HfSnS4 (P-3m1), uniaxial [11-20] strain of +1.6%
functional: rev-vdW-DF2
directional harmonic mean hole mass ⟨1/mh*⟩⁻¹: 0.756 mₑ
E_strain: 2.061 meV atom⁻¹
uniaxial stress (tension positive): 1.886 GPa

Sc2GeSiO7 (Cm), ε_biax = +0.8% in the (001) plane
functional: DFT-LDA
remark: doubtful: it includes the strain energy of another functional's geometry
E_strain: 2.647 meV atom⁻¹

1T-SnSe2, ε_biax = +1.2% in the (0001) plane
functional: PBE+D3(BJ)
volume per atom: 25.7 Å3/atom
measured: unstrained SnSe2 (P-3m1): volume 25.73 Å³/atom (diffraction)

Mo3O (P-31c), pressurized to 1.5 GPa
functional: DFT (PBEsol)
a-axis length: 4.968 Å
lattice constant c: 9.739 Å
ρ: 9.695 g cm⁻³
mean nearest-neighbour distance: 2.151 Å
shortest bond length from O to its first coordination sphere: 2.146 Å
d_max from O to its first coordination shell: 2.187 Å

Pb7GeO8 (Cm)
functional: DFT (PBE)
remark: doubtful: it includes the strain energy of another functional's geometry
enthalpy of formation: -1.05 eV atom⁻¹

Al2PAs (P-4m2), +4.5% [001]/[110] shear strain
functional: GW (G₀W₀@PBE)
calculated direct gap Eg,dir: 1.929 eV

Ba2AuSbS4 (Pmmm), pressurized to 1.5 GPa
functional: PBE+D3(BJ)
calculated energy gap: 0.00 eV

Ta2NbVO10 (Pm)
functional: DFT (PBEsol)
remark: doubtful: it includes the strain energy of another functional's geometry
enthalpy of formation: -2.65 eV atom⁻¹